Calculated properties

vdW-DF2 gives intermetallic Ga3Ni2 (space group P-3m1) a formation energy of -0.19 eV/atom.
MACE-MPA-0 (machine-learned potential) predicts that TiRhNiAl (space group P4mm) has a formation energy of -0.74 eV/atom.
PBEsol predicts that the magnesium zinc telluride MgZnTe2 (space group P3m1) has a formation energy of -0.59 eV/atom.
PBEsol gives Cu3AgI4 (space group P-43m) a formation energy of -0.29 eV/atom.
PET-OMat-S (machine-learned potential) predicts that intermetallic TaWAl6 (space group Cmmm) has a formation energy of -0.23 eV/atom.
PBEsol predicts that hexagonal ReB2 (space group P63/mmc) has a formation energy of -0.47 eV/atom.
MACE-MPA-0 (machine-learned potential) gives intermetallic Ru3Ir (space group P-6m2) a formation energy of -0.01 eV/atom.
PET-OMat-S (machine-learned potential) gives half-Heusler TiNiSi a formation energy of -0.75 eV/atom.
PBE predicts that the yttrium gold germanide YAuGe (space group P6_3mc) has a formation energy of -0.86 eV/atom.
PBE gives rhombohedral Ni3S2 (remark: doubtful: it includes the strain energy of another functional's geometry) a formation energy of -0.36 eV/atom. Experimentally, it has a formation enthalpy of -216.3 kJ/mol (hexagonal, 298 K).
r2SCAN gives intermetallic CuAl (space group P-6m2) a formation energy of -0.14 eV/atom. Experimentally, CuAl (C2/m) has a formation enthalpy of -9.8 kcal/mol (298 K).
SevenNet-l3i5 (machine-learned potential) predicts that intermetallic GaAuPdSn (space group P3m1) has a formation energy of -0.35 eV/atom.
r2SCAN+D3(BJ) predicts that SiC (space group Cmmm) has a formation energy of 0.26 eV/atom. Experimentally, SiC (cubic, F-43m) has a formation enthalpy of -66.9 kJ/mol (298 K).
LAK predicts that KO3Br (space group R3m) (remark: doubtful: it includes the strain energy of another functional's geometry) has a formation energy of -0.80 eV/atom. In experiments on it, the formation enthalpy is -86.1 kcal/mol, or -0.7467 eV/atom (298 K).
PW91 predicts that intermetallic LaGa2 (space group P6/mmm) has a formation energy of -0.70 eV/atom. In the lab, it shows a formation enthalpy of -207.6 kJ/mol (298 K, direct synthesis calorimetry).
PBE gives Ti2CGe MAX phase (space group P6_3/mmc) (remark: doubtful: it includes the strain energy of another functional's geometry) a formation energy of -0.85 eV/atom.
revPBE+D3 gives the copper aluminum indium oxide Cu3Al2InO6 (space group C2/m) (remark: doubtful: it includes the strain energy of another functional's geometry) a formation energy of -1.66 eV/atom.
r2SCAN+D3(BJ) gives chalcopyrite CuAlS2 (remark: doubtful: it includes the strain energy of another functional's geometry) a formation energy of -1.02 eV/atom.
LDA gives the potassium cadmium arsenide K4CdAs2 (space group R-3m) (remark: doubtful: it includes the strain energy of another functional's geometry) a formation energy of -0.41 eV/atom.
LDA predicts that the lithium copper germanide LiCu2Ge (space group Fm-3m) has a formation energy of -0.21 eV/atom.
PBEsol gives the zirconium tantalum carbide ZrTa2C3 (space group I4/mmm) a formation energy of -0.77 eV/atom.
PBEsol predicts that the yttrium nickel phosphide YNi2P2 (space group I4/mmm) has a formation energy of -1.13 eV/atom.
PBE predicts that NbZr2CN2 (space group P3m1) has a formation energy of -1.34 eV/atom.
LAK predicts that the lead beryllium phosphide PbBe2P2 (space group P-3m1) has a formation energy of -0.12 eV/atom.
r2SCAN predicts that WMoCSi (space group Pmm2) has a formation energy of 0.04 eV/atom.
LAK predicts that Sn2GeSi (space group P-4m2) (remark: doubtful: it includes the strain energy of another functional's geometry) has a formation energy of 0.13 eV/atom.
PBE gives GaBP2 (space group P3m1) a formation energy of -0.12 eV/atom.
PET-OMat-S (machine-learned potential) predicts that intermetallic Ti2Li (space group P6_3/mmc) has a formation energy of 0.36 eV/atom.
PBEsol predicts that the yttrium aluminum nitride YAlN2 (space group P3m1) has a formation energy of -1.33 eV/atom.
r2SCAN predicts that the nickel iodide NiI (space group Fm-3m) has a formation energy of 0.18 eV/atom.
PBEsol predicts that intermetallic TaWNbRu (space group F-43m) has a formation energy of -0.11 eV/atom.
PBEsol predicts that Al2AsSb (space group P-4m2) has a formation energy of -0.25 eV/atom.